Calculated properties

Within PET-OMAD-S (machine-learned potential), CdTe (Cmc21) is found to have a B_0 of 40 GPa. In experiments on CdTe (phase not stated), the bulk modulus is 44.5 GPa (4 K, adiabatic). AlB2N3 (I-4m2, No. 119) ((001) biaxial strain, ε = +0.8%) was studied in PBE+D3(BJ), where its effective mass of electrons equals 0.39 m0. rhombohedral BaTiO3 (R3m) (+1.5% uniaxial strain along [0001]) was studied in rigid-ion Morse (force field) (remark: doubtful), where its strain energy equals 2.722 meV/atom and its axial stress under uniaxial loading (tensile positive) equals 4.511 GPa. Within PET-MAD-S 1.6 (machine-learned potential), Cu2MoRu (P4/mmm) is found to have a volume of 13.2 Å³/atom. Within GGA-PBEsol, rock-salt silver(I) chloride (Fm-3m, No. 225) is found to have a ν_H of 0.434, a polycrystalline longitudinal sound velocity of 3.377 km/s, a polycrystalline transverse sound velocity of 1.150 km/s and a Debye temperature Θ_D from the average sound velocity of 142.9 K. Measurements on it find a Poisson's ratio of 0.413 (rock salt, 300 K, Hill average of single-crystal constants, ultrasonic pulse), a longitudinal speed of sound of 3.132 km/s (rock salt, 293 K, Hill average of single-crystal constants, ultrasonic pulse), a transverse speed of sound of 1.206 km/s (rock salt, 300 K, Hill average of single-crystal constants, ultrasonic pulse) and a Debye temperature of 180 K. Within r²SCAN, AlB2-type ZrB2 (P6/mmm) (-2.4% biaxial strain in the (11-20) plane, other dimensions held) is found to have a wavenumber of the lowest-lying optical phonon at the Brillouin zone centre (negative if imaginary) of 477.1 cm^-1, an electron-phonon interaction constant lambda of 0.119 and a mean free path of electrons at 300 K of 55.48 nm. Within HSE06@PBE, MgGeN2 (R3m) is found to have a calculated energy gap of 1.45 eV. Experiment gives MgGeN2 (Pna21) a band gap of 4.28 eV (film, optical transmittance). Within r²SCAN, Ti2AlC MAX phase (P63/mmc) is found to have a resistivity ρ at 300 K of 11.1 micro-ohm cm. When Ti2AlC (P63/mmc) is measured, the resistivity is 23 μΩ cm (300 K). Within MACE-MPA-0 (machine-learned potential), rock-salt ScSb (Fm-3m) (-0.5% biaxial strain in the (110) plane) (remark: without LO-TO splitting) is found to have a highest-frequency Γ mode without LO–TO splitting of 202 cm^-1. In2GaN3 (P-3m1) (+3% biaxial strain in the (0001) plane, other dimensions held) was studied in GGA-PBEsol, where its half-trace of the in-plane stress tensor (compression negative) equals 12.18 GPa. Within PBE+D3(BJ), NaGe3 (Pm-3m, No. 221) is found to have a formation energy per atom of 0.06 eV/atom. Within vdW-DF-cx, SrRh2P2 (I4/mmm, No. 139) is found to have a calculated energy gap of 0.00 eV. Within GGA-PBEsol, ScInAl2N4 (R3m, No. 160) is found to have a VRH shear modulus G of 141.6 GPa, an aggregate Young's modulus Y (VRH) of 350.7 GPa, a single-crystal elastic constant C11 of 434.0 GPa, a single-crystal elastic constant C12 of 136.6 GPa and a single-crystal elastic constant C13 of 94.56 GPa. Within GGA-PBEsol, cubic indium(III) phosphide (F-43m, No. 216) is found to have a lattice parameter a of 5.874 angstrom, a crystal density of 4.779 g/cm3, an average nearest-neighbour interatomic distance of 2.543 angstrom and an average distance from In to its 4 nearest neighbors of 2.543 angstrom. Measurements on it find a = 5.86 Å (single crystal, 300 K) and a density of 4.81 g/cm³. Within HSE, 2H-copper(I) aluminate is found to have a calculated energy gap of 3.54 eV. Within PET-OMat-S+D3(BJ) (machine-learned potential), LaPS4 (I-4, No. 82) (remark: doubtful: the cell is unstable against strain in DFT) is found to have a single-crystal elastic constant C11 of 57.64 GPa, a single-crystal elastic constant C12 of 97.73 GPa, a single-crystal elastic constant C13 of 31.24 GPa, a single-crystal elastic constant C33 of 41.25 GPa and a single-crystal elastic constant C44 of 20.84 GPa. fluorite-type scandium(II) hydride (Fm-3m, No. 225) was studied in GGA-PBEsol, where its B_0 equals 103 GPa. Experimentally, ScH2 (Fm-3m) has a bulk modulus of 114 GPa. Within GGA-PBE, ordered AlP0.5As0.5 (P3m1, No. 156) is found to have a harmonic mean of the directional hole effective masses of 0.324 m0. CaZn2As2 (P-3m1) was studied in r²SCAN, where its effective mass of electrons equals 0.19 m0. Within GW (G₀W₀@PBEsol), ScInAlN3 (P3m1) is found to have a calculated energy gap of 2.95 eV. AgCuAl (F-43m) was studied in revPBE, where its calculated energy gap equals 0.00 eV. ordered Mg0.5Zn0.5Se (P3m1, No. 156) ((0001) biaxial strain, ε = -1%) was studied in DFT-LDA, where its harmonic mean of the directional hole effective masses equals 0.323 m0. ordered Sn0.375Si0.625 (P-43m, No. 215) was studied in GGA-PBE, where its harmonic mean of the directional hole effective masses equals 0.130 m0, its VRH shear modulus G equals 41.49 GPa, its aggregate Young's modulus Y (VRH) equals 102.0 GPa, its highest phonon frequency at q = 0 for the cell used in the calculation equals 412.4 cm^-1, its alloy formation energy referenced to the Fd-3m phases of tin and silicon equals 141.8 meV/atom and its ν_H equals 0.229. Within GGA-PBEsol, rock-salt lead(II) selenide (Fm-3m, No. 225) is found to have a volume of 28.4 Å³/atom. In experiments on it, the volume is 28.45 Å³/atom (120 K, diffraction).